{"compound": "orthorhombic CN₂Nb₂Ti₂", "space_group": "Imm2, orthorhombic", "method": "optB88-vdW", "volume [Å³ per atom]": 11.7}
{"compound": "ilmenite-type GeMgO₃", "space_group": "R3̄, rhombohedral", "method": "PBEsol", "volume [Å³ per atom]": 9.8, "measured": "volume = 9.67 Å³/atom (diffraction)"}
{"compound": "trigonal HgMg₂Se₈Zn₅", "space_group": "P3m1, trigonal", "system": "+3% uniaxial strain parallel to [112̄0]", "method": "HSE06", "volume [Å³ per atom]": 25.0}
{"compound": "Al3GaP2As2", "space_group": "Amm2", "system": "-1.6% uniaxial strain along [100]", "method": "PBEsol", "volume [Å³ per atom]": 21.4}
{"compound": "trigonal As₂F₂O₆Zr", "space_group": "P3̄m1, trigonal", "system": "P = 8 GPa", "method": "PET-OMAD-S+D3(BJ) (machine-learned potential)", "volume [Å³ per atom]": 11.8}
{"compound": "Hf2TiSe3S3", "space_group": "P1", "system": "at 6 GPa", "method": "r2SCAN+D3(BJ)", "volume [Å³ per atom]": 20.2}
{"compound": "monoclinic CGe₄SiSn₂", "space_group": "Cm, monoclinic", "method": "PBEsol", "volume [Å³ per atom]": 21.7}
{"compound": "tetragonal MnNb₁₀Re", "space_group": "I4/mmm, tetragonal", "method": "MACE-MPA-0 (machine-learned potential)", "volume [Å³ per atom]": 17.3}
{"compound": "ZrAsP", "space_group": "P4/nmm", "method": "PBEsol", "volume [Å³ per atom]": 17.3}
{"compound": "trigonal Ag₂La₂SiSn", "space_group": "P3m1, trigonal", "method": "PBEsol", "volume [Å³ per atom]": 24.1}
{"compound": "tetragonal AgGa₂Lu₃", "space_group": "P4/mmm, tetragonal", "method": "PET-OMat-S (machine-learned potential)", "remark": "doubtful: it relaxed to a cell whose proportions differ from the given one's by over 8%", "volume [Å³ per atom]": 21.7}
{"compound": "rhombohedral GaIn₃Sb₄", "space_group": "R3̄m, rhombohedral", "method": "PET-OMat-S (machine-learned potential)", "volume [Å³ per atom]": 27.7}